DFT results

## AlGa3P2As2 (Cm, No. 8), uniaxial strain ε = +1.5% along [001]
PBE+D3(BJ) results
atomic volume: 22.0 A^3/atom

## TiNbN2 (P4/mmm)
RPBE results
atomic volume: 10.5 A^3/atom

## InGaAl2P4 (Pm)
PBEsol results
atomic volume: 21.5 A^3/atom

## CrNb3N4 (Imm2, No. 44), -1% (010) biaxial strain
CHGNet 0.3.0 (machine-learned potential) results
atomic volume: 10.4 A^3/atom

## MoP (P-6m2), -1% uniaxial strain along [11-20]
PBE results
atomic volume: 14.6 A^3/atom
measured: unstrained MoP (P-6m2): volume 14.35 Å³/atom (diffraction)

## Pb2Cs2Cl3Br3 (Cm, No. 8), -0.8% (100) biaxial strain
PET-OMAD-S+D3(BJ) (machine-learned potential) results
atomic volume: 36.5 A^3/atom

## rock-salt hafnium nitride (Fm-3m, No. 225)
LDA results
atomic volume: 11.1 A^3/atom
measured: volume 11.53 Å³/atom (diffraction)

## SnSi3 (P3m1)
GFN1-xTB (tight binding) results
atomic volume: 24.1 A^3/atom

## AlC6 (P6/mmm)
PBE results
atomic volume: 14.5 A^3/atom

## MnFe3N (Pm-3m)
LDA results
atomic volume: 10.3 A^3/atom

## NiPdSi2 (Pmn21, No. 31)
PET-MAD-S 1.6 (machine-learned potential) results
atomic volume: 13.4 A^3/atom

## MoWN2 (Pmm2, No. 25), uniaxial strain ε = -1.5% along [100]
PBE results
atomic volume: 10.2 A^3/atom

## Cd3Pd (Pm-3m, No. 221), uniaxial strain ε = +3% along [001]
PET-OMAD-S (machine-learned potential) results
atomic volume: 18.1 A^3/atom

## Ba2HfPbO6 (P4/mmm)
SevenNet-0 (machine-learned potential) results
atomic volume: 15.6 A^3/atom

## TiZrBa2O6 (Fm-3m, No. 225)
PBEsol results
atomic volume: 13.6 A^3/atom

## CuPdCo (P-3m1, No. 164), -0.75% (0001) biaxial strain
PBEsol results
atomic volume: 12.2 A^3/atom

## Sn2Ge3Si3 (Pm, No. 6), -2.4% (001) biaxial strain
GFN1-xTB (tight binding) results
remark: doubtful: this method may have relaxed the cell to another structure than the given one
atomic volume: 24.1 A^3/atom

## AlNb4C3 MAX phase, at 4 gigapascals
PBE results
atomic volume: 12.9 A^3/atom

## HfZr3Se8 (I-42m)
MACE-MPA-0 (machine-learned potential) results
atomic volume: 24.6 A^3/atom

## GaInAg2Te4 (Fmm2, No. 42), uniaxial strain ε = +1.2% along [010]
PET-OMAD-S (machine-learned potential) results
atomic volume: 31.7 A^3/atom

## Al7PAs6 (R3m, No. 160)
SevenNet-0 (machine-learned potential) results
atomic volume: 23.1 A^3/atom

## aluminum phosphide (AlP) (Pa-3, No. 205)
PBE results
atomic volume: 19.1 A^3/atom

## Lu2Si2O7 (Fd-3m), -0.5% uniaxial strain along [110]
MACE-MPA-0 (machine-learned potential) results
atomic volume: 9.9 A^3/atom
measured: unstrained Lu2Si2O7 (C2/m): volume 12.51 Å³/atom (293 K, diffraction)

## Ge9Si7 (P3m1, No. 156)
MACE-MPA-0 (machine-learned potential) results
atomic volume: 22.1 A^3/atom

## AuHf2 (I4/mmm, No. 139)
PBE results
atomic volume: 20.5 A^3/atom
measured: volume 20.19 Å³/atom (diffraction)

## ZnCuO2 (P-4m2, No. 115)
MACE-MPA-0 (machine-learned potential) results
atomic volume: 12.1 A^3/atom

## Mg4SSeTe2 (P-42m)
SCAN results
atomic volume: 28.5 A^3/atom

## VNbTaN3 (P3m1, No. 156), +1.2% (0001) biaxial strain
SevenNet-0 (machine-learned potential) results
atomic volume: 10.7 A^3/atom

## SnGeCO (P3m1, No. 156)
r²SCAN results
atomic volume: 15.4 A^3/atom

## Sn3CuAu2 (C2/m, No. 12), uniaxial strain ε = -2% along [010]
PBEsol results
atomic volume: 21.0 A^3/atom

## ZnCu2Zr3 (Fd-3m, No. 227), at 9 gigapascals
PET-MAD-S 1.6 (machine-learned potential) results
atomic volume: 16.1 A^3/atom

## rock-salt titanium monosulfide
GFN1-xTB (tight binding) results
atomic volume: 16.6 A^3/atom
measured: TiS (R-3m): volume 14.86 Å³/atom (diffraction)